Simulation summary

MgZnHf2O6 (R3), +1% biaxial strain in the (11-20) plane by GGA-PBEsol → theoretical band-gap energy 4.12 eV
HfTiO4 (P-4m2) by DFT-LDA → V/N 10.0 Å³/atom
ZnS (P3m1) by GGA-PBE → V/N 20.2 Å³/atom [expt.: ZnS (P63mc): volume = 19.81 Å³/atom (diffraction)]
MgGeSb2 (Pna21) by GGA-PBEsol → first-shell Ge bond distance (max.) 2.660 Å
MgZn2Te3 (Cm), uniaxial strain ∥ [100]: +2% by GGA-PBEsol (remark: without LO-TO splitting) → highest optical phonon frequency at Γ 280 1/cm
Pb2SnS4 (Ama2) by GGA-PBEsol (remark: doubtful) → CBM effective mass 0.76 m_0
Tl5Sb4Bi (Cm) by PET-OMat-S (machine-learned potential) (remark: without LO-TO splitting) → highest optical phonon frequency at Γ 128 1/cm
Hf4Zr3Mn (Pmm2) by BLYP (remark: doubtful: it includes the strain energy of another functional's geometry) → formation energy 0.07 eV atom⁻¹
Ti3ScN (Pm-3m), under 1.5 GPa pressure by SCAN → theoretical band-gap energy 0.00 eV
GeP, sheet, strained +1.5% along both in-plane axes by DFT-LDA (remark: without LO-TO splitting) → highest optical phonon frequency at Γ 370 1/cm
HfTi3Si2Ge2 (Pm) by r²SCAN → V/N 15.9 Å³/atom
NaCrTeS4 (P2/m), uniaxial strain ∥ [010]: -3% by GGA-PBE → net magnetic moment μ 0.43 μB per atom